Simulation summary

At the DFT-r2SCAN level, Nb₂O₈SnZn [P2] shows a calculated direct band gap of 3.62 eV.
At the DFT-HSE06 level, CaO₆SiTe [P312] shows a calculated direct band gap of 5.91 eV, a calculated Eg (with SOC) of 5.64 eV, a density ρ of 4.55 g cm⁻³ and an energy relative to competing phases of 14 meV per atom.
According to DFT-HSE06, MgN₂Ti [I-42d] has a calculated direct band gap of 3.82 eV.
According to DFT-HSE06, As₃Rb₂ [Fmmm] has a calculated direct band gap of 0.94 eV.
According to DFT-HSE06, La₂NSb [P4/nmm] has a calculated direct band gap of 0.13 eV.
According to r2SCAN+rVV10, AgAlSeS [I212121] has a calculated direct band gap of 2.16 eV.
According to DFT-HSE06, CaMg2Bi2 [P-3m1] has a calculated direct band gap of 1.13 eV.
According to DFT-HSE06, Li₂Mo₂O₉Zn₂ [P-3c1] has a calculated direct band gap of 3.74 eV, a calculated Eg (with SOC) of 3.73 eV, a density ρ of 4.92 g cm⁻³ and an energy relative to competing phases of 67 meV per atom.
At the DFT-HSE06 level, Hg3BeS4 [Pmn21] shows a calculated direct band gap of 1.42 eV.
At the DFT-HSE06 level, alpha-BaP₂Zn₂ shows a calculated direct band gap of 0.94 eV and a calculated Eg (with SOC) of 0.93 eV.
According to DFT-HSE06, Ag₃F₇Mn [P4/mnc] has a calculated direct band gap of 2.51 eV and a calculated Eg (with SOC) of 2.46 eV.
As measured, Cd0.2Zn0.8Se (alloy, zincblende, F-43m) has a band gap of 2.37 eV (film, 300 K, spectroscopic ellipsometry). According to DFT-HSE06, CdSe₅Zn₄ [I-4m2] has a calculated direct band gap of 2.11 eV and a calculated Eg (with SOC) of 1.98 eV.
At the DFT-HSE06 level, N₁₁Si₆Y₃ [P4bm] shows a calculated direct band gap of 4.34 eV.
At the DFT-HSE06 level, AlGaSeTe₂ [Cc] shows a calculated direct band gap of 2.48 eV and a density ρ of 4.70 g cm⁻³.
According to DFT-HSE06, potassium tetraperoxotantalate(V) [I-42m] has a calculated direct band gap of 5.70 eV.
At the DFT-HSE06 level, Mg₂O₃Zn [Immm] shows a calculated direct band gap of 5.38 eV.